Q: What does r²SCAN give for CsVWO6 (Imma, #74)?
A: The calculated band-gap energy is 2.0 eV.

Task: estimate the HSE result for LiTaOCl4 (I-4, #82).
Answer: calculated band-gap energy 4.2 eV

Task: estimate the HSE result for TlWF6 (R-3m).
Answer: calculated band-gap energy 2.0 eV

Task: estimate the r²SCAN+rVV10 result for BeIn2At4 (Fddd).
Answer: calculated band-gap energy 2.0 eV

Q: What does DD-r²SCANH give for ordered K0.5Na0.5C (P2_13, #198)?
A: The calculated band-gap energy is 7.0 eV.

Task: estimate the HSE result for RbSrCl3 (R-3).
Answer: calculated band-gap energy 6.6 eV

Q: What does r²SCAN give for Na2Fe(SO4)F2 (C2/c, #15)?
A: The calculated band-gap energy is 1.5 eV.

Q: What does DD-r²SCANH with spin-orbit coupling give for NbSiCl8 (C2/m, #12)?
A: The calculated band-gap energy is 3.5 eV.

Q: What does r²SCAN give for NiV2Se4 (C2/m)?
A: The calculated band-gap energy is 0.2 eV.

Task: estimate the HSE result for Rb2HgTeO4 (P4/mmm, #123).
Answer: calculated band-gap energy 2.3 eV

Task: estimate the HSE result for NaLi3SrP2 (R3m, #160).
Answer: calculated band-gap energy 1.7 eV

Task: estimate the HSEsol result for Fr2TlScCl6 (P2_1/c, #14).
Answer: calculated band-gap energy 4.7 eV

Task: estimate the HSE result for NaGaBr2Cl2 (Cmcm, #63).
Answer: calculated band-gap energy 4.4 eV

Q: What does r²SCAN+rVV10 give for CaBe2N2 (I4/mcm, #140)?
A: The calculated band-gap energy is 2.9 eV.

Q: What does r²SCANh give for SrAgO2 (P4/mmm, #123)?
A: The calculated band-gap energy is 0.0 eV.

Q: What does r²SCAN+rVV10 give for SrCaSn2N4 (R-3m, #166)?
A: The calculated band-gap energy is 1.9 eV.

Task: estimate the HSE result for NaSbSe2 (C2/c, #15).
Answer: calculated band-gap energy 0.8 eV
Experiment gives NaSbSe2 (Fm-3m) a band gap of 1.3 eV (298 K, approximate).

Q: What does HSE give for dicalcium lead tetraoxide (Ca2PbO4) (Pbam, #55)?
A: The calculated band-gap energy is 2.8 eV.
Measurements on it find an optical gap of 2.94 eV (from a Tauc plot, at an unstated temperature, by diffuse reflectance, on a powder).

Q: What does r²SCAN give for 2H-copper(I) ferrite (P6_3/mmc, #194)?
A: The calculated band-gap energy is 0.7 eV.
In experiments on CuFeO2 (delafossite, R-3m), the band gap is 1.5 eV (indirect, approximate).

Task: estimate the DD-r²SCANH with spin-orbit coupling result for Cs2LiScCl6 (Fm-3m).
Answer: calculated band-gap energy 7.1 eV

Q: What does r²SCAN give for Li2AgF4 (I4/mmm)?
A: The calculated band-gap energy is 0.4 eV.

Task: estimate the HSE result for potassium azide (KN3) (R-3m, #166).
Answer: calculated band-gap energy 5.4 eV

Task: estimate the r²SCAN+rVV10 result for RbAl2TaTe6 (P1).
Answer: calculated band-gap energy 1.1 eV

Task: estimate the HSE06+D3 result for chromous sulfide (CrS) (I4/m, #87).
Answer: calculated band-gap energy 1.3 eV

Task: estimate the HSE result for TlBiHf2O6 (Pmc2_1, #26).
Answer: calculated band-gap energy 3.6 eV

Q: What does r²SCAN give for Mn2CoSnN (P4/mmm)?
A: The calculated band-gap energy is 0.0 eV.

Q: What does r²SCAN give for Mg3Co5B2 (Pbam, #55)?
A: The calculated band-gap energy is 0.0 eV.

Task: estimate the HSE result for strontium metaborate (SrB2O4) (C2/c, #15).
Answer: calculated band-gap energy 6.8 eV

Q: What does r²SCAN give for Mn2CoCuSb2 (P4/nmm, #129)?
A: The calculated band-gap energy is 0.0 eV.

Q: What does HSE give for cubic perovskite sodium metaniobate?
A: The calculated band-gap energy is 3.0 eV.
Experimentally, it has a band gap of 3.29 eV (cubic perovskite).

Q: What does HSE06+D3 give for SrGeOSe2 (P2_12_12_1, #19)?
A: The calculated band-gap energy is 3.4 eV.
Experimentally, it has a band gap of 3.16 eV (orthorhombic).

Task: estimate the HSE result for RbAgS (P-6m2).
Answer: calculated band-gap energy 1.3 eV